InAg$_{2}$BO$_{4}$ (I$\bar{4}$) by DFT (r2SCAN) -> volume per atom 12.4 Å^3/atom
Ir$_{4}$SrSi$_{3}$ (P4/mmm) by DFT (r2SCAN) -> formation enthalpy -0.80 eV per atom
antiperovskite Ca3SnO (Pm-3m) by r2SCAN+rVV10 -> shear modulus of elasticity 53.3 GPa, Young modulus 124 GPa
AgBaTeF (P4/nmm) by hybrid DFT (HSE06) -> theoretical E$_{g}$ (direct) 2.52 eV
chalcopyrite CdGeAs$_{2}$ (I$\bar{4}$2d), start: HSE06 by G₀W₀@HSE06 (with r2SCAN's spin-orbit coupling added) -> lowest direct QP gap from one-shot GW on HSE06 with spin-orbit interaction included 0.57 eV, minimum direct gap minus fundamental gap (G0W0 on HSE06, with spin-orbit coupling) 0.00 eV
AlNaS$_{2}$ (I$\bar{4}$2d) by DFT (r2SCAN) -> compression modulus 39 GPa
Hf$_{2}$Na$_{5}$F$_{13}$ (C2/m) by hybrid DFT (HSE06) -> theoretical band-gap energy 9.02 eV
Al$_{4}$C$_{2}$SeS (R3m) by DFT (r2SCAN) -> shear modulus of elasticity 26 GPa, Young modulus 65 GPa
AlCdCuS$_{3}$ (C222$_{1}$) by DFT (r2SCAN) -> compression modulus 76 GPa
farringtonite-type Co3(PO4)2 (P21/c) by a test of r2SCAN+U+rVV10's magnetic order (no splitting calculated) (remark: not an altermagnet) -> HSE06-calculated average altermagnetic (AM) splitting of opposite-spin bands 0.000 eV
BaAg2Cl6 (Immm) by r2SCAN+rVV10 -> volume per atom 26.0 Å^3/atom
MoBa$_{3}$N$_{4}$ (Pbca), light: 405, lifetime: 1, gap: HSE06, bands: semilocal, electron mobility: 2, hole mobility: 2 by a photovoltaic cell's simulation (drift-diffusion from r2SCAN and HSE06, with an input set by hand) (remark: with an input set by hand) -> laser power converter efficiency at a wavelength of 405 nm 47.9 %, open-circuit photovoltage under laser excitation at 405 nm 2.23 V, short-circuit responsivity under a 405 nm laser 264 mA/W, FF (laser, λ = 405 nm) 81 %
FeCaOSe (Cmc2$_{1}$) by DFT (r2SCAN) -> shear modulus of elasticity 31 GPa, Young modulus 80 GPa
CaMg$_{2}$P$_{2}$O$_{8}$ (P$\bar{3}$) by diffusion Monte Carlo on cohesion (with LDA's fixed nodes, against r2SCAN) -> DMC correction to the cohesive energy -0.01 eV per atom
Zr$_{3}$P (Cmcm) by DFT (r2SCAN) -> formation enthalpy -0.92 eV per atom
MnHfP (Pnma) by DFT (r2SCAN) -> crystal density 10.23 g cm⁻³, energy above the convex hull of competing phases -86 meV atom⁻¹, cohesive energy E$_{c}$ 5.37 eV per atom, DOS at the Fermi level 0.21 per eV per atom
chalcopyrite AlCuSe$_{2}$ by derived from G₀W₀@HSE06 -> E$_{g}$(G0W0) − E$_{g}$(HSE06) 0.07 eV
Ga$_{2}$SiTe (I$\bar{4}$2d) by hybrid DFT (HSE06) -> theoretical band-gap energy 1.44 eV
Cd$_{2}$Ge$_{2}$As$_{3}$P (C2) by DFT (r2SCAN) -> formation enthalpy -0.15 eV per atom
SnInMn$_{2}$ (I4mm) by DFT (r2SCAN) -> formation enthalpy -0.05 eV per atom
Hf$_{3}$GeO$_{8}$ (112) surface (I$\bar{4}$2m) by DFT (r2SCAN) -> surface energy σ 1.52 J/m2
Nb2FeAl3 (P63/mmc) by DFT (r2SCAN) -> theoretical band-gap energy 0.00 eV
monoclinic Ag$_{2}$Te by DFT (r2SCAN) -> magnetization M 0.00 μB/atom
Cd$_{2}$SrK$_{2}$O$_{4}$ (C2/m) by DFT (r2SCAN) -> crystal density 4.49 g cm⁻³, energy above the convex hull of competing phases -6 meV atom⁻¹, cohesive energy E$_{c}$ 3.56 eV per atom
BaGdSb (I4/mmm) by DFT (r2SCAN) -> magnetization M 2.75 μB/atom
LaB3O6 (C2/c) by DFT (r2SCAN) -> shear modulus of elasticity 56 GPa, Young modulus 147 GPa
AlZnSbTe (Pmm2) by r2SCAN+rVV10 -> compression modulus 53 GPa
YZnAsO (P4/nmm), (001) surface by r2SCAN+rVV10 -> surface energy σ 1.05 J/m2
Ag$_{3}$PS$_{4}$ (Pmn2$_{1}$) by DFT (r2SCAN) -> magnetization M 0.00 μB/atom
BaZrB$_{2}$O$_{6}$ (R$\bar{3}$c) by r2SCAN+rVV10 -> volume per atom 13.0 Å^3/atom; vs lab value: BaZrB2O6 (R3c): volume 13.07 Å³/atom (diffraction)
GaHf$_{4}$N$_{2}$ (10$\bar{1}$3) surface (P6$_{3}$/mmc) by DFT (r2SCAN) -> workfunction 3.94 eV
In$_{2}$GeSe (I$\bar{4}$2d) by DFT (r2SCAN) -> magnetization M 0.00 μB/atom